Computed values

At the DFT (r2SCAN) level, LaYC4 (space group No. 65) shows a theoretical density of 4.884 g/cm^3, a mean nearest-neighbour distance of 1.710 Å, a mean bond length at the Y site for 10-fold coordination of 2.737 Å and a mean bond length at the La site for 10-fold coordination of 2.738 Å.
According to DFT (PBEsol), In2Ga2Al3P7 (space group No. 160) has a ΔE_f of -0.40 eV per atom.
At the rVV10 level, MoPt2Se4Te2 (space group P-3m1) shows a lowest zone-center optical phonon frequency (negative if imaginary) of 26.67 1/cm.
According to DFT (LDA), Pd4Ge (space group Cmmm) has a mean density of states in a window of roughly ±0.2 eV centred on E_F of 0.460 states/eV per atom.
At the BLYP level, Zr8Fe3Ni (space group No. 89) shows a mean density of states in a window of roughly ±0.4 eV centred on E_F of 1.110 states/eV per atom.
According to PET-MAD-S 1.6 (machine-learned potential), zinc-blende Si0.5Ge0.5 (shear strain of +1.2% between the [001] and [110] directions) (remark: without LO-TO splitting) has a top zone-centre optical mode of 414 1/cm. In experiments on Si0.5Ge0.5 (diamond-type random alloy, Fd-3m), the highest zone-centre phonon is 490 cm⁻¹ (film, 300 K, Raman scattering).
At the DFT (PBEsol) level, CaCo2Ge2 (space group No. 139) shows a mean density of states in a window of roughly ±0.2 eV centred on E_F of 0.448 states/eV per atom.
According to DFT (PBEsol), ordered Zn0.5Cd0.5O (space group No. 123) has a volume of 11.5 Å^3/atom.